{"compound": "K7CaY2B15O30", "space_group": "R32", "method": "r2SCAN", "electrons per atom (filled shells, K 3p)": 6.0, "band centre from the valence band top (filled shells, K 3p) [eV]": -11.42, "electrons per atom (filled shells, Y 4d)": 1.1, "band centre from the valence band top (filled shells, Y 4d) [eV]": -2.58, "electrons per atom (filled shells, B 2p)": 1.1, "band centre from the valence band top (filled shells, B 2p) [eV]": -4.54}
{"compound": "Rb₂MoO₈", "space_group": "No. 14", "method": "r2SCAN", "electrons per atom (filled shells, Rb 4p)": 6.0, "band centre from the valence band top (filled shells, Rb 4p) [eV]": -9.30, "electrons per atom (filled shells, Mo 4d)": 3.2, "band centre from the valence band top (filled shells, Mo 4d) [eV]": -4.48, "electrons per atom (filled shells, O 2p)": 4.3, "band centre from the valence band top (filled shells, O 2p) [eV]": -3.64}
{"compound": "FeMg₂O₃", "space_group": "No. 8", "method": "r²SCAN+U shifted to the HSE06 gap", "refractive index at 589 nm (nearly perpendicular to the ab plane)": 1.89, "refractive index at 589 nm (along b)": 1.90, "refractive index at 589 nm (at 8° from a)": 1.92, "experiment": "FeMg2O3 (phase not stated): refractive index 1.95 (at 589 nm)"}
{"compound": "AgCo₄Sc₅", "space_group": "No. 123", "method": "r2SCAN", "resistivity times mean free path along worst axis [×10⁻¹⁶ Ω m²]": 82.2}
{"compound": "GaCr₃", "space_group": "No. 123", "method": "r2SCAN", "volume [Å³/atom]": 13.6, "experiment": "GaCr3 (Pm-3n): volume 12.58 Å³/atom (diffraction)"}
{"compound": "Bi₃Au₄Pd₂", "space_group": "No. 12", "method": "r2SCAN", "field gradient Vzz (Pd) [×10²¹ V/m²]": -1.81, "field gradient's asymmetry (Pd)": 0.15, "quadrupole coupling size (Pd) [MHz]": 28.9, "highest NQR line (Pd) [MHz]": 8.64}
{"compound": "La₃Se₂S", "space_group": "No. 139", "method": "r²SCAN+rVV10", "interband ε2 (0.5 eV)": 17, "interband ε2 (0.75 eV)": 7.7, "interband ε2 (1 eV)": 4.1, "interband ε2 (1.25 eV)": 2.6, "interband ε2 (1.5 eV)": 2.3, "interband ε2 (2 eV)": 1.9}
{"compound": "ZnCdSrO₃", "space_group": "No. 11", "method": "r²SCAN shifted to the HSE06 gap", "refractive index at 589 nm (at 47° from c)": 2.09, "refractive index at 589 nm (along b)": 2.09, "refractive index at 589 nm (at 42° from a)": 2.11}
{"compound": "CoPbKBr₅", "space_group": "No. 15", "method": "HSE06", "sizes of the largest moments within atomic spheres (Co) [μB]": 2.62}
{"compound": "Ni₂Te₃O₁₀Se", "space_group": "No. 62", "method": "r²SCAN+U", "sizes of spin moments (with spin-orbit coupling, Ni) [μB]": 1.70}
{"compound": "HfSc₂Rb₂S₆", "space_group": "No. 12", "method": "r²SCAN+rVV10", "electron mass (along b) [m_e]": 0.55, "electron mass (at 3° from a) [m_e]": 0.68, "electron mass (at 3° from the normal to the ab plane) [m_e]": 1.7}
{"compound": "Rh₄Fe₃Mn", "space_group": "No. 123", "method": "r2SCAN", "states at the Fermi level [per eV per atom]": 0.33}
{"compound": "Al₄IrLaSi₂", "space_group": "No. 123", "method": "r2SCAN", "plasma frequency [eV]": 3.50, "rms Fermi velocity [×10⁵ m/s]": 5.62, "resistivity times mean free path [×10⁻¹⁶ Ω m²]": 24.7, "lowest plasma frequency [eV]": 3.02, "highest plasma frequency [eV]": 3.71, "resistivity times mean free path along best axis [×10⁻¹⁶ Ω m²]": 22.7}
{"compound": "La₅Ge₂Sb₂", "space_group": "No. 64", "method": "r²SCAN+rVV10", "calculated band gap [eV]": 0.00}
{"compound": "Mg2Pd8Si", "space_group": "Immm", "method": "r2SCAN", "mean Bader basin volume (Mg) [Å³]": 5.4, "mean Bader basin volume (Pd) [Å³]": 18.5, "mean Bader basin volume (Si) [Å³]": 9.4}
{"compound": "SnInCa₂", "space_group": "No. 225", "method": "r2SCAN", "absorption of a small sphere in water (400 to 700 nm) [μm²/μm³]": 27, "absorption of a small sphere in water (700 to 1350 nm) [μm²/μm³]": 5.3}
{"compound": "Bi₂Eu₂KCs", "space_group": "No. 99", "method": "r²SCAN+rVV10", "other spins edge below the valence band top [eV]": 0.91, "other spins edge above the conduction band bottom [eV]": 0.10}
{"compound": "FeTe", "space_group": "No. 67", "method": "r²SCAN+rVV10", "mean electron mass [m_e]": 1.40}
{"compound": "RhCeNaH₆", "space_group": "No. 216", "method": "r2SCAN", "field gradient Vzz (Na) [×10²¹ V/m²]": 0.00, "field gradient Vzz (H) [×10²¹ V/m²]": 0.65, "field gradient's asymmetry (H)": 0.46, "quadrupole coupling size (H) [MHz]": 0.045, "highest NQR line (H) [MHz]": 0.039}
{"compound": "CdTbCsTe₃", "space_group": "No. 63", "method": "r²SCAN+rVV10", "mean electron mass [m_e]": 0.55}
{"compound": "Ti2GaC MAX phase", "space_group": "P63/mmc", "method": "r2SCAN", "plasma frequency [eV]": 3.88, "rms Fermi velocity [×10⁵ m/s]": 4.96, "resistivity times mean free path [×10⁻¹⁶ Ω m²]": 16.8, "lowest plasma frequency [eV]": 1.96, "highest plasma frequency [eV]": 4.54, "resistivity times mean free path along best axis [×10⁻¹⁶ Ω m²]": 12.6}
{"compound": "Al₅Zn₃Ca₂", "space_group": "No. 115", "method": "r2SCAN", "electrons per atom (filled shells, Zn 3d)": 10, "band centre from the Fermi level (filled shells, Zn 3d) [eV]": -7.45, "electrons per atom (filled shells, Al 3p)": 2.7, "band centre from the Fermi level (filled shells, Al 3p) [eV]": -2.99}
{"compound": "La4RuTe3", "space_group": "P2/c", "method": "r²SCAN+rVV10", "states at the Fermi level [per eV per atom]": 0.27}
{"compound": "NbCrPt2", "space_group": "P4/mmm", "method": "r2SCAN", "net moment [μB/atom]": 0.51}